crystal	space group	system	measured	theory	remark	result
Cr3Fe3Ga2C2	P-4m2	-	-	MACE-MPA-0 (machine-learned potential)	-	lowest optical phonon at the zone centre (negative if imaginary) 88.38 cm⁻¹
aluminum niobate (AlNbO4)	No. 119	-	-	SevenNet-l3i5 (machine-learned potential)	-	lowest optical phonon at the zone centre (negative if imaginary) 134.8 cm⁻¹
nickel oxide (NiO)	No. 166	-	band gap = 4.0 eV (powder, O K-edge x-ray emission and absorption)	PBE+U	-	computed band gap 3.61 eV
WO3	Pm-3m	-4.5% uniaxial strain along [001]	unstrained WO3 (P21/c): volume = 13.24 Å³/atom (diffraction)	vdW-DF-cx	-	volume 13.4 Å³ per atom
Hf3ZrSe8	P2/m	-0.75% biaxial strain in the (100) plane	-	HSE06@PBE	doubtful: the step to a band edge, which was taken from another method's bands, may not hold here	computed band gap 0.84 eV
ordered Hf0.75Zr0.25O2	No. 215	-	-	MACE-MPA-0+D3(BJ) (machine-learned potential)	-	volume 11.0 Å³ per atom
iron monoantimonide (FeSb)	No. 194	-	-	DFT (LDA)	doubtful	volume 16.3 Å³ per atom
zirconium tetrachloride (ZrCl4)	No. 13	-	-	r2SCAN+D3(BJ)	doubtful	mean distance to the nearest neighbour 2.393 Å